Formula, Space group, Case, Theory, Remark, Result, expt.
cesium potassium gold antimonide CsK2Au3Sb2, R-3m, (0001) face, r²SCAN+rVV10, may be polar, surface energy 0.46 J/m2, -
dysprosium palladium germanide Dy2PdGe, P2_1/m, -, r²SCAN, -, volume 22.7 Å³/atom, -
rocksalt NbN, -, -, r²SCAN, -, bulk modulus 325 GPa, "bulk modulus = 292 GPa (single crystal, from measured single-crystal elastic constants)"
aluminum arsenide AlAs, -, -, HSE06, -, calculated least direct gap 2.87 eV; calculated band gap with spin-orbit coupling 1.99 eV, "smallest direct gap = 3.02 eV (zincblende, 300 K), band gap = 2.16 eV"
Sr2Sn intermetallic, Pnma, (001) face, the study of adsorption in HSE06 (starting from r²SCAN+rVV10's structures), -, adsorption energy of CO by HSE06 -0.78 eV, -
scandium manganese silicide Sc2Mn12Si7, P-6, -, r²SCAN, -, calculated band gap 0.00 eV, -
LaMg5Ga2 intermetallic, Immm, -, r²SCAN+rVV10, -, density 3.63 g/cm³; energy above competing phases 32 meV/atom; cohesive energy 2.71 eV/atom; states at Fermi level 0.35 per eV per atom, -
thulium rhodium boride TmRh3B, Pm-3m, (100) face, r²SCAN, -, surface energy 2.25 J/m2, -
silver germanide Ag4Ge, I4/m, (121) face, RPBE, -, adsorption energy of H by RPBE 0.28 eV, -
cadmium selenide CdSe, P6_3mc, -, HSE06, -, calculated band gap 1.54 eV, "CdSe (hexagonal, point group 6mm): band gap = 1.67 eV (single crystal, 298 K, direct)"
barium zinc oxide BaZn2O3, Cmc2_1, -, r²SCAN+rVV10, -, calculated band gap 2.37 eV, -
La2SiAs(010) surface, Cmcm, -, RPBE, -, adsorption energy of H by RPBE -0.41 eV, -